DFT results

Calculations on Ca$_2$CdAs$_2$ (space group #36) with hybrid DFT (HSE06) yield an atomic volume of 25.7 Å³ per atom. In the lab, it shows a volume of 25.44 Å³/atom (296 K, diffraction). Calculations on Ca$_2$CdSb$_2$ (space group #62) with r²SCAN+rVV10 yield an atomic volume of 29.3 Å³ per atom. Experimentally, Ca2CdSb2 (Pnma) has a volume of 29.25 Å³/atom (120 K, diffraction). Calculations on CsCaCo2O6 (space group Fm-3m) with DFT (r2SCAN) yield an atomic volume of 11.4 Å³ per atom. Calculations on LiFeAs (space group #186) with DFT (r2SCAN) yield an atomic volume of 15.6 Å³ per atom. Measurements on LiFeAs (P4/nmm) find a volume of 14.94 Å³/atom (100 K, diffraction). Calculations on BaNi2GeP (space group Pnma) (no spin) with r²SCAN+rVV10 yield an atomic volume of 19.3 Å³ per atom. With r²SCAN+rVV10, we obtain for Y7Te8I5 (space group Imm2) an atomic volume of 43.0 Å³ per atom. With DFT (r2SCAN), we obtain for ThPtC$_6$ (space group #164) an atomic volume of 12.8 Å³ per atom. With DFT (PBE), we obtain for Gd$_3$(BO$_3$)S$_3$ (space group #2) an atomic volume of 17.2 Å³ per atom. Experimentally, Gd3(BO3)S3 (P-1) has a volume of 16.86 Å³/atom (293 K, diffraction). With DFT (r2SCAN), we obtain for TlCaF$_5$ (space group #125) an atomic volume of 12.1 Å³ per atom. With DFT (r2SCAN), we obtain for GdNbO$_4$ (space group #15) an atomic volume of 12.7 Å³ per atom. Calculations on cesium tantalum telluride (CsTaTe3) (space group No. 194) with r²SCAN+rVV10 yield an atomic volume of 35.6 Å³ per atom. Calculations on Ca$_2$Ag$_3$Zn$_{14}$ (space group #160) with DFT (r2SCAN) yield an atomic volume of 16.4 Å³ per atom. With DFT (r2SCAN), we obtain for LiLaMn2O6 (space group Pmc21) an atomic volume of 10.4 Å³ per atom. Calculations on Zr$_5$O$_8$Se$_2$ (space group #119) with DFT (r2SCAN) yield an atomic volume of 12.6 Å³ per atom. Calculations on MnAlF$_5$ (space group #63) with r²SCAN+U yield an atomic volume of 12.1 Å³ per atom. Experiment gives MnAlF5 (Cmcm) a volume of 12.03 Å³/atom (diffraction). With r²SCAN+U, we obtain for Sr$_2$BiFeO$_6$ (space group #12) an atomic volume of 13.2 Å³ per atom.